Simulation summary

At the PBEsol level, VZrTiS6 [P3m1] shows a density of states within about 0.2 eV of the Fermi energy of 0.252 states/eV per atom, a DOS spin polarization near E_F of 57.99 % and a maximum local spin moment of 1.333 μB.
At the MS-PBEl level, Co4Fe3Si [P4/mmm] shows a density of states within about 0.4 eV of the Fermi energy of 0.490 states/eV per atom, a DOS spin polarization near E_F of -35.67 % and a maximum local spin moment of 3.005 μB.
At the HSEsol level, Ru2SiGe [P21] shows a computed band gap E_g of 0.64 eV. Experimentally, RuSi0.5Ge0.5 (alloy, P213) has a band gap of 0.2 eV (electrical transport).
At the r2SCAN level, Be2HgS2Te [P3m1] shows an atomic volume of 20.6 Å^3/atom.
At the vdW-DF3-opt2 level, ordered Ge0.5Si3.5C [R3m] (under biaxial strain of -1.5% in the (11-20) plane) shows a density of states within about 0.2 eV of the Fermi energy of 0.086 states/eV per atom.
According to rev-vdW-DF2, Pt2SnHfSe8 [P2/m] (under biaxial strain of +0.75% in the (001) plane) has an atomic volume of 23.6 Å^3/atom.
At the PBEsol level, Ti2ZnN [R-3m] (+1.6% uniaxial strain along [1-100]) shows a computed band gap E_g of 0.00 eV.
According to WC, a two-dimensional (2D) nanosheet of GeSeTe has a density of states within about 0.2 eV of the Fermi energy of 0.508 states/eV per atom.
According to r2SCAN+D3(BJ), Sc2GeAt2 [R-3m] (under biaxial strain of -3% in the (0001) plane) has a density of states within about 0.2 eV of the Fermi energy of 0.154 states/eV per atom, an energy relative to the unstrained structure of 18.73 meV per atom and an avg. in-plane stress (+ = tension) of -3.327 GPa.
At the DSH level, Rb2GeClBr5 [I4mm] shows a computed direct gap E_g,dir of 3.545 eV.
At the HSE06+D3(BJ) level, Sb6SeS5 [P1] (at p = 2 GPa) shows a density of states within about 0.4 eV of the Fermi energy of 0.075 states/eV per atom.
According to HSE06, paratellurite (TeO2) has a computed direct gap E_g,dir of 4.209 eV and a median ħω of optical transitions of 7.907 eV. Measurements on it find a smallest direct gap of 3.79 eV (alpha-TeO2 (paratellurite), powder, diffuse reflectance spectroscopy).